formula; space group; system; theory; V/N [A^3/atom]; lab value
cubic antimony(III) oxide; Fd-3m, cubic; no spin; r²SCAN; 18.0; Sb2O3 (Fd-3m): volume = 17.17 Å³/atom (diffraction)